DFT results

Calculations on orthorhombic P4S in Amm2 with r2SCAN (remark: without LO-TO splitting) yield a top optical phonon of 480 cm⁻¹.
Calculations on K2PdF4 in C2/m with r2SCAN (remark: without LO-TO splitting) yield a top optical phonon of 512 cm⁻¹.
Calculations on ZrBr2Cl2 in Cmmm with r2SCAN+rVV10 (remark: without LO-TO splitting) yield a top optical phonon of 368 cm⁻¹.
With r2SCAN, we obtain for orthorhombic K2SiO3 in Cmcm (remark: without LO-TO splitting) a top optical phonon of 1021 cm⁻¹.
With r2SCAN, we obtain for tetragonal PbYO2Cl in I4mm (remark: without LO-TO splitting) a top optical phonon of 494 cm⁻¹.
With r2SCAN, we obtain for orthorhombic PbHfF6 in Cmme (remark: without LO-TO splitting) a top optical phonon of 571 cm⁻¹.
Calculations on rhombohedral YScAl2C2O2 in R-3m with r2SCAN (remark: without LO-TO splitting) yield a top optical phonon of 762 cm⁻¹.
Calculations on triclinic Th2AsO5F in P-1 with r2SCAN+rVV10 (remark: without LO-TO splitting) yield a top optical phonon of 746 cm⁻¹.
Calculations on LuCuTeSe in P3m1 with r2SCAN (remark: without LO-TO splitting) yield a top optical phonon of 181 cm⁻¹.
With r2SCAN+rVV10, we obtain for KAsF6 in R-3 (remark: without LO-TO splitting) a top optical phonon of 691 cm⁻¹. When it is measured, the highest zone-centre phonon is 703 cm⁻¹ (powder, infrared absorption).
Calculations on NaAlO2 in P4/nmm with r2SCAN (remark: without LO-TO splitting) yield a top optical phonon of 948 cm⁻¹.
With r2SCAN, we obtain for orthorhombic RbHgScTe3 in Cmcm (remark: without LO-TO splitting) a top optical phonon of 216 cm⁻¹.